First-principles data

## AuAgPb$_{3}$ (C2), -4.5% strain applied along the [001] axis
DFT-r2SCAN results
lattice constant a: 11.87 Å
cell length b: 6.768 Å
c: 6.653 Å
density: 11.63 g/cm3
average nearest-neighbor distance ⟨d$_{NN}$⟩: 2.912 Å
minimum first-shell distance around Pb: 2.880 Å

## KFeSe2 (C2/c), -1.5% biaxial strain in the (001) plane
DFT-PBEsol results
remark: doubtful: the gap is so narrow that the bands may be inverted
electron effective mass: 2.01 mₑ

## ordered Mg$_{0.5}$Zn$_{0.5}$O (P3m1)
GW (G0W0@PBE) results
calculated bandgap energy: 3.4 eV
measured: Mg0.5Zn0.5O (alloy, P63mc): band gap = 4.5 eV (film)

## Ga$_{2}$AlP$_{2}$Sb (Imm2), with the lattice vectors of Ga$_{2}$AlAs$_{2}$Sb
HSEsol results
calculated bandgap energy: 1.2 eV

## Fe2SeTe (Pmmn), -0.8% uniaxial strain along [001]
DFT-PBEsol results
magnetization M: 0.8 Bohr magnetons per atom

## Ba$_{4}$Bi$_{2}$O (I4/mmm)
DFT (LDA) results
compression modulus: 42 GPa

## Sr$_{2}$TiBiO$_{6}$ (P4/mmm)
SevenNet-0 (machine-learned potential) results
c$_{44}$: 55.20 GPa

## ordered ZrS$_{1.5}$Se$_{0.5}$ (P3m1)
DFT (LDA) results
remark: without LO-TO splitting
highest-frequency Γ mode without LO–TO splitting: 344 1/cm

## Ba2LaIrO6 (R-3), +2.4% biaxial strain in the (0001) plane
PET-OMat-S (machine-learned potential) results
average volume per atom: 17 Å³ per atom

## ordered Zr$_{0.8}$Hf$_{0.2}$O$_{2}$ (Immm), under 3 GPa
LAK results
calculated bandgap energy: 4.1 eV

## Fe$_{4}$Co$_{3}$Ni (Cmmm)
WC results
electronic DOS in a window of about ±0.2 eV centered on the Fermi energy: 1.003 states/eV per atom
spin polarization P close to the Fermi level: -70.60 %
maximum local spin moment: 2.689 Bohr magnetons

## GaN (P$\bar{6}$m2)
rVV10 results
compression modulus: 84 GPa
measured: GaN (hexagonal, P63mc): bulk modulus = 194 GPa (Voigt average of measured single-crystal stiffnesses)

## SiC (P-6m2)
MS2 results
remark: doubtful: it includes the strain energy of another functional's geometry
energy relative to the Cm phase: 500.6 meV atom⁻¹

## YNbO$_{4}$ (P2$_{1}$/c), -1.5% biaxial strain parallel to (100)
DFT-PBEsol results
maximum distance from Nb to its first-shell neighbors: 2.018 Å
ε$_{⊥}$ (normal to the (100) plane): 1.310 %

## LaHg$_{2}$ (P6/mmm), -1% biaxial strain parallel to (0001)
DFT-PBE results
lattice constant a: 5.034 Å
c: 3.665 Å
density: 11.15 g/cm3
average nearest-neighbor distance ⟨d$_{NN}$⟩: 3.083 Å
minimum first-shell distance around La: 3.436 Å
maximum distance from La to its first-shell neighbors: 3.665 Å
measured: unstrained LaHg2 (C32, P6/mmm): a = 4.95, c = 3.63 Å

## TiSnS$_{3}$Se (P3m1)
MS2 results
remark: doubtful: the gap is so narrow that the bands may be inverted
hole effective mass (harmonic mean over directions): 0.200 mₑ